Formula & Symmetry & Case & Theory & Remark & Result & experiment \\
\hline
InGa3N4 & I-42m & - & DFT-r2SCAN & without LO-TO splitting & highest phonon wavenumber at q = 0 (without LO–TO splitting) 664 1/cm & - \\
Eu3MgSe2Te2 & R3m, rhombohedral & - & PET-OMat-S (machine-learned potential) & - & average volume per atom 29.9 Å³/atom & - \\
ZrO2 & P4_2/nmc, tetragonal & pressure: 10 GPa & rigid-ion Morse (force field) & doubtful & average volume per atom 10.7 Å³/atom & ZrO2 (P42/nmc) at ambient pressure: volume 11.16 Å³/atom (diffraction) \\
Ca2SnGeSe4 & P2/m, monoclinic & (001) biaxial strain, ε∥ = -2.25%, ε⊥ = 0 & MACE-MPA-0 (machine-learned potential) & - & lowest ω_opt(Γ) (< 0 if imaginary) -32.34 1/cm & - \\
Rh2Co3Ni & C2/m & - & TM & doubtful: it includes the strain energy of another functional's geometry & E_form 0.06 eV/atom & - \\
Al4NPAs2 & I-4 & - & PET-OMAD-S+D3(BJ) (machine-learned potential) & - & G_VRH 45.52 GPa; aggregate Young's modulus Y (VRH) 118.5 GPa; C11 139.9 GPa; C12 80.21 GPa; C13 80.35 GPa; C33 137.2 GPa & - \\
Ra3SrCa2Se3Te3 & Cm, monoclinic & - & DFT-PBEsol & - & static dielectric constant 13.3 & - \\
Te & P4_1, tetragonal & - & rVV10 & - & average volume per atom 36.0 Å³/atom & Te (P3121): volume 33.94 Å³/atom (diffraction) \\
CsZnAs & P4/nmm, tetragonal & - & DFT-PBEsol & - & average volume per atom 27.2 Å³/atom & - \\
TaIrRhNi & Pmmm, orthorhombic & - & SevenNet-l3i5 (machine-learned potential) & - & average volume per atom 14.3 Å³/atom & - \\
Hf3Rh6Zn2Ga & Immm & - & r²SCAN+rVV10 & doubtful: it includes the strain energy of another functional's geometry & E_form -0.94 eV/atom & - \\
PtCoO2 & R-3m, rhombohedral & (0001) biaxial strain, ε∥ = +2.4%, ε⊥ = 0 & DFT-HSE06 & without LO-TO splitting & highest phonon wavenumber at q = 0 (without LO–TO splitting) 744 1/cm & unstrained PtCoO2 (delafossite, R-3m): highest zone-centre phonon 728 cm⁻¹ (A1g, highest of Raman-active modes only, Raman scattering) \\